Calculated properties

crystal	symmetry	system	method	remark	calculated direct gap E_g,dir [eV]	observed
InScO3 (100) surface	C2/m	11.5 Å slab	LAK	-	2.734	-
wurtzite AlAs (11-20) surface	-	4.0 Å slab	PBE0@PBE	-	3.516	bulk AlAs (F-43m): smallest direct gap = 3.02 eV (300 K)
ZrSeTe	R3m	sheet, 3 layers	PBE+D3(BJ)	-	0.535	-
ε-In2S3 (10-11) surface	-	5.5 Å slab	WC	-	1.357	bulk In2S3 (β, tetragonal, spinel type, I41/amd): smallest direct gap = 2.03 eV
rutile GeO2 (100) surface	P4_2/mnm	6.7 Å slab	HSE06@PBE	-	3.846	bulk GeO2 (rutile, P42/mnm): band gap = 4.68 eV (10 K, optical absorption)
SnGe (11-20) surface	R-3m	H-passivated thin film, t = 4.4 Å	PBE	-	1.585	-
KO3Cl (100) surface	Pnma	13.8 Å slab	PBE	-	5.355	bulk KO3Cl (P21/m): band gap = 8.0 eV (reflection and photoemission yield spectra)
InGaSe2	R3m	free-standing 2D crystal, 2-layer slab	PBE0@PBE	-	2.359	-
GaAl3PAs3 (010) surface	Cm	4.0 Å slab	PBEsol+D3(BJ)	-	2.075	-
GaAlO3 (0001) surface	R-3	8.9 Å slab	HSE06@PBE	-	5.236	GaAlO3 (alloy, R-3c): band gap = 6.45 eV (film, XPS energy-loss onset)
Sn4GeSeTe4 (11-20) surface	R3m	8.7 Å slab	PBEsol	-	0.544	-
rock-salt SnSe	-	-	HSE06	doubtful: the k-points may have missed a band edge, or a crossing of bands	0.216	SnSe (orthorhombic (GeS-type, Pnma)): smallest direct gap = 1.07 eV (single crystal, 20 K, photoreflectance)